Computed values

r2SCAN predicts that BaCa3Zn4Ge4 [C2/m] (-1.6% uniaxial strain along [001]) has a lattice constant a of 18.91 Å, a lattice constant b of 4.317 Å, a lattice constant c of 7.331 Å, a density of 4.872 g/cm³, a mean distance to the nearest neighbour of 2.711 Å and a shortest distance from Ca to its first shell of neighbours of 3.150 Å.
r2SCAN predicts that AsBaO6V [P312, No. 149] has a lattice constant a of 4.983 Å, a lattice constant c of 5.750 Å, a density of 4.824 g/cm³ and a mean distance to the nearest neighbour of 1.935 Å.
Experiment gives K2Se2Zn (Ibam) a = 6.928 Å (powder XRD, on the paper's own axes). HSE06 predicts that K2Se2Zn [Ibam, No. 72] has a lattice constant a of 6.977 Å, a lattice constant b of 13.21 Å, a lattice constant c of 6.492 Å, a density of 3.348 g/cm³, a mean distance to the nearest neighbour of 2.837 Å and a mean distance from K to its 8 nearest neighbours of 3.427 Å.
r2SCAN gives Al2As3B [I-4m2, No. 119] (-0.75% biaxial strain in the (001) plane) a lattice constant a of 3.748 Å, a lattice constant c of 16.68 Å, a density of 4.106 g/cm³, a mean distance to the nearest neighbour of 2.298 Å, a shortest distance from As to its first shell of neighbours of 2.195 Å and a longest distance from As to its first shell of neighbours of 2.416 Å.
HSE06 gives Na3Ag2AuC6 [C2/m] a lattice constant a of 11.85 Å, a lattice constant b of 5.349 Å, a lattice constant c of 7.526 Å, a density of 4.049 g/cm³, a mean distance to the nearest neighbour of 1.808 Å and a β of the conventional cell of 107.9 °.
r2SCAN predicts that AlIn2N3 [P-3m1, No. 164] (+0.8% biaxial strain in the (0001) plane) has a lattice constant a of 3.176 Å, a lattice constant c of 7.781 Å, a density of 7.298 g/cm³, a mean distance to the nearest neighbour of 2.214 Å, a shortest distance from N to its first shell of neighbours of 2.136 Å and a longest distance from N to its first shell of neighbours of 2.319 Å.
In the lab, BP (cubic, F-43m) shows a density of 2.9 g/cm³ (298 K). r2SCAN predicts that wurtzite BP [P63mc] has a lattice constant a of 3.191 Å, a lattice constant c of 5.296 Å, a density of 2.972 g/cm³, a mean distance to the nearest neighbour of 1.959 Å, a shortest distance from B to its first shell of neighbours of 1.959 Å and a longest distance from B to its first shell of neighbours of 1.981 Å.
HSE06 gives AcCuF6 [C2/m, No. 12] (at 2.5 GPa) a lattice constant a of 6.132 Å, a lattice constant b of 7.103 Å, a lattice constant c of 4.690 Å, a density of 6.749 g/cm³, a mean distance to the nearest neighbour of 1.963 Å and a shortest distance from Ac to its first shell of neighbours of 2.640 Å.